DFT results

rock-salt VN (space group Fm-3m) was studied in r2SCAN, where its density of states within about 0.2 eV of the Fermi level equals 0.816 states/eV per atom and its mean Fermi velocity equals 4.413 10⁵ m/s. B2O6PbSn (space group R-3) was studied in MACE-MPA-0 (machine-learned potential), where its elastic constant C44 equals 39.52 GPa, its Poisson's ratio (Hill average) equals 0.314, its longitudinal speed of sound in a polycrystal equals 5.403 km/s, its transverse speed of sound in a polycrystal equals 2.813 km/s and its elastic Debye temperature equals 403.2 K. Within PBEsol, HfO6Sr2Zr (space group I4/m) ((110) plane strained biaxially by -3%) is found to have a lattice constant c of 8.048 Å, a density of 6.891 g/cm³, a mean distance to the nearest neighbour of 2.133 Å, a shortest distance from O to its first shell of neighbours of 2.008 Å, a longest distance from O to its first shell of neighbours of 2.119 Å and a strain normal to the (110) plane of 1.857 %. Within PBEsol, Cu2GaO4Y (space group P-3m1) is found to have a mean electron effective mass of 0.44 electron masses. In experiments on unstrained Ge2N2O (Cmc21), the volume is 13.68 Å³/atom (diffraction). Within PBE, Ge2N2O (space group Cmc2_1) ((001) plane strained biaxially by +0.8%) is found to have a volume of 15 Å³ per atom. Within PBE, C5Hf4Zr (space group R-3m) ((0001) plane strained biaxially by +2%) is found to have a density of states within about 0.2 eV of the Fermi level of 0.145 states/eV per atom, an energy relative to the unstrained cell of 15.75 meV/atom and a mean in-plane stress, positive in tension of 9.682 GPa. Pt3Zn3As2 (space group Pmm2) was studied in PBEsol, where its density of states within about 0.2 eV of the Fermi level equals 0.440 states/eV per atom. CaFeMnP2 (space group I-4m2) was studied in PET-OMat-S (machine-learned potential) (remark: without LO-TO splitting), where its highest zone-center phonon frequency equals 423 cm⁻¹. CdZnO2 (space group Pmc21) (+0.5% uniaxial strain along [100]) was studied in PW91, where its volume equals 14 Å³ per atom. Within PET-OMat-S (machine-learned potential), NiW (space group Pmm2) (-0.5% biaxial strain in the (001) plane) is found to have an energy relative to the unstrained cell of 0.716 meV/atom and a mean in-plane stress, positive in tension of -1.704 GPa. PPbSY (space group P4/mmm) was studied in PBE, where its bulk modulus equals 70 GPa. Within PBEsol, TiBiFe2O6 (space group R3) (+0.8% uniaxial strain along [1-100]) (remark: not the ground state) is found to have a lattice constant a of 5.319 Å, a lattice constant c of 14.15 Å, a density of 6.716 g/cm³, a mean distance to the nearest neighbour of 1.977 Å, a shortest distance from Fe to its first shell of neighbours of 1.943 Å and a mean transverse strain of -0.311 %. BaSrHfSnO6 (space group Pmmm) (+1.6% uniaxial strain along [010]) was studied in r2SCAN+SOC, where its volume equals 14 Å³ per atom. AlGaSb2 (space group P-4m2) was studied in AM05, where its computed smallest direct gap equals 0.547 eV. O6PbSrTi2 (space group Amm2) ((001) plane strained biaxially by -3%) was studied in PBEsol, where its lattice constant a equals 3.776 Å, its lattice constant b equals 7.544 Å, its lattice constant c equals 8.964 Å, its density equals 6.328 g/cm³, its mean distance to the nearest neighbour equals 1.975 Å and its shortest distance from Pb to its first shell of neighbours equals 2.390 Å. Within rev-vdW-DF2, Hf3S8Zr (space group P-3m1) (remark: doubtful: it includes the strain energy of another functional's geometry) is found to have a formation energy of -1.8 eV per atom.